Calculated properties

ordered Si₀.₅Ge₀.₃Sn₀.₂ [No. 160], at 4 gigapascals by DFT (LDA) -> density of states within about 0.2 eV of the Fermi energy 0.082 states/eV per atom
YBaNO [No. 123] by hybrid DFT (HSE06) -> volume 17.9 Å^3/atom
tin cadmium selenide SnCd₄Se₅ [No. 82] by DFT (PBEsol) -> electron band mass 0.90 mₑ
2H-CuYO₂, (101̄0) biaxial strain, ε = -1.6% by DFT (r2SCAN) -> c lattice constant 11.19 Å, ρ 5.085 g/cm3, average distance from each atom to its closest neighbor 1.914 Å, shortest Y nearest-neighbour distance 2.261 Å, distance from yttrium to the furthest atom in its first coordination sphere 2.283 Å, out-of-plane strain normal to (101̄0) 1.367 %; vs expt.: unstrained CuYO2 (P63/mmc): a = 3.522, c = 11.42 Å (powder)
Nb2O5 [C2/m], +3% uniaxial strain along [001], other dimensions held by HSE12s -> theoretical direct gap Eg,dir 4.388 eV; vs expt.: unstrained Nb2O5 (orthorhombic, Pbam): band gap 3.5 eV
MgCdTe2 [R3m], -2% uniaxial strain along [0001] by hybrid DFT (HSE06) -> length of lattice vector a 4.634 Å, c lattice constant 22.06 Å, ρ 4.759 g/cm3, average distance from each atom to its closest neighbor 2.794 Å, shortest Te nearest-neighbour distance 2.775 Å, distance from tellurium to the furthest atom in its first coordination sphere 2.832 Å
titanium vanadium ruthenium nitride TiVRu₂N₂ [No. 44] by r2SCAN+SOC -> density of states within about 0.2 eV of the Fermi energy 0.609 states/eV per atom
W2S [P4/nmm] by r2SCAN+D3(BJ) -> ρ 13.65 g/cm3, average distance from each atom to its closest neighbor 2.557 Å, length of lattice vector a 3.148 Å, c lattice constant 9.814 Å, mean first-shell distance at the W site 2.792 Å